Calculated properties

## MnNb₂Si₆ (0 0 1) surface (No. 21), thickness t = 13.1 Å
MACE-MPA-0 (machine-learned potential) results
surface energy: 1.97 J/m^2

## Ti₂ZrPb₃O₉ (No. 35), neutral oxygen vacancy defect (next to 1 Ti), 30-atom cell, μ_i = μ_i(pure element)
LDA results
remark: doubtful: it includes the strain energy of another functional's geometry
E_f: 5.55 eV

## MnFeSSe (No. 160)
LDA results
calculated band gap: 0.00 eV

## CaBa₂F₆ (112̄0) surface (No. 164), thickness t = 4.2 Å
PBEsol results
electron affinity (EA): 1.01 eV

## Cd5Se2Te3 (Cm), (010) surface, 9.1 Å film
PBE results
ionization energy: 5.46 eV

## novgorodovaite (CaCH₂O₃Cl), substitutional selenium on the chlorine site, on 1 of 4 sublattice sites
PBE results
net spin magnetization integrated over the cell: 1 μ_B
maximum local spin moment: 0.489 μ_B

## layered hexagonal AlN (112̄0) surface, thickness t = 16.5 Å
RPBE results
ionization energy: 4.39 eV
expt.: AlN (P63mc): ionisation energy 9.5 eV (air-exposed epitaxial film, unchanged after sputter and anneal, synchrotron ARUPS)

## rock-salt NaF (Fm-3m), (001) surface, 9.3 Å film
SCAN results
calculated direct gap E_g,dir: 6.550 eV
expt.: bulk NaF (Fm-3m): band gap 11.5 eV

## A15 Nb3Ga (Pm-3n)
PBEsol results
remark: doubtful: it includes the strain energy of another functional's geometry
E_form: -0.21 eV/atom

## BaK₂Si₄ (No. 46), neutral barium vacancy defect (16-fold site), periodic cell with 28 atoms
PBE results
calculated width of the largest electronic gap close to E_F: 0.803 eV
calculated ε(lowest unoccupied) − ε(highest occupied): 0.803 eV

## TiHfN (No. 31)
MACE-MPA-0 (machine-learned potential) results
E_form: -1.28 eV/atom

## orthorhombic Sr₂Si (0 1 0) surface, thickness t = 7.7 Å
HSEsol results
ionization energy: 2.90 eV

## Al₂In₂PAs₃ (0 1 0) surface (No. 8), thickness t = 6.2 Å
PBE0@PBE results
calculated direct gap E_g,dir: 1.751 eV

## cubic ReO3 (Pm-3m)
LDA results
remark: doubtful
density of states N(E) averaged over approximately E_F ± 0.4 eV: 0.211 states/eV per atom

## Pt₂GeSi (1 0 0) surface (No. 31), thickness t = 7.3 Å
PBEsol results
average nearest-neighbour interatomic distance: 2.402 Å
geometric slab thickness excluding atomic radii: 5.820 Å
shortest interatomic distance: 2.340 Å

## WNbS₄ (No. 187), neutral niobium vacancy defect, 24-atom cell, μ_i = μ_i(pure element)
PET-MAD-S 1.6 (machine-learned potential) results
remark: doubtful: it includes the strain energy of another functional's geometry
E_f: 5.90 eV

## Al₂InN₃ (No. 156), neutral indium vacancy defect (site 2 of 2), periodic cell with 36 atoms
PBEsol results
mean radial displacement of the defect's first coordination shell (positive outward): 0.031 Å
largest displacement of a host atom: 0.218 Å

## Au₂Sc, film with its surfaces parallel to the (001) planes, ~13 Å thick, outermost Au replaced by Li
LDA (VWN) results
remark: doubtful
density of states N(E) averaged over approximately E_F ± 0.2 eV: 0.531 states/eV per atom

## ZrZnO₃ (No. 161), substitutional indium on the zinc site, on 1 of 8 sublattice sites
PBEsol results
unit-cell edge length a: 5.349 Å
c-axis length: 14.37 Å
⟨d⟩ from the doped site to its 3 NNs: 2.210 Å
relative variation of the volume per atom: 2.254 %

## BiSeCl (No. 62), neutral selenium vacancy defect, 24-atom cell, μ_i = μ_i(pure element)
PBEsol results
E_f: 1.39 eV

## Al₂PAs (No. 166)
PBE results
E_form: -0.28 eV/atom

## B2 AlPd (1 1 0) surface (No. 221), thickness t = 8.6 Å
SevenNet-0 (machine-learned potential) results
surface energy: 0.99 J/m^2

## Bi₂Sb₂SeTe₅, two-dimensional (2D) nanosheet
PBEsol results
calculated width of the largest electronic gap close to E_F: 0.763 eV
calculated ε(lowest unoccupied) − ε(highest occupied): 0.763 eV

## Ge₂SSe₃ (No. 5), substitutional phosphorus on the selenium site (site 1 of 2), biaxial ε_∥ = +2% on (100) ≡ {001}_tet, doping level 1/18
HSE06@PBE results
remark: doubtful
calculated width of the largest electronic gap close to E_F: 1.446 eV

## SnNiAuIn (No. 156)
PET-OMat-S (machine-learned potential) results
remark: without LO-TO splitting
highest Γ-point phonon frequency: 214 cm^-1

## 3R-MoS₂, two-dimensional (2D) nanosheet, 3 monolayers
optB88-vdW results
remark: doubtful
ionization energy: 5.55 eV
expt.: MoS2 (2H monolayer, P63/mmc): ionisation energy 6.02 eV (monolayer, UPS)

## zinc-blende InN (1 1 0) surface, thickness t = 12.5 Å
PBE results
calculated band gap: 0.32 eV
expt.: bulk InN (zincblende, F-43m): band gap 0.61 eV (direct)

## Zr₂HfSe₆ (No. 148), two-dimensional (2D) nanosheet, 1-layer-thick film
PBE+D3(BJ) results
calculated direct gap E_g,dir: 1.188 eV

## TaNb2N3 (P-62m)
PBE results
unit-cell edge length a: 5.158 Å
c-axis length: 5.585 Å
ρ_calc: 10.55 g cm⁻³
average nearest-neighbour interatomic distance: 2.208 Å
shortest interatomic distance: 2.205 Å

## ε-FeSi-type NiSi (0 0 1) surface, thickness t = 6.7 Å
PBEsol results
surface energy: 1.11 J/m^2

## rock-salt BaSe (1 1 0) surface (No. 225), thickness t = 11.6 Å
r²SCAN results
ionization energy: 3.91 eV
expt.: BaSe (cubic, Fm-3m): ionisation energy 4.7 eV (298 K, photoelectric threshold)

## Ga₅PAs₂Sb₂ (No. 160)
PET-OMat-S (machine-learned potential) results
remark: without LO-TO splitting
highest Γ-point phonon frequency: 335 cm^-1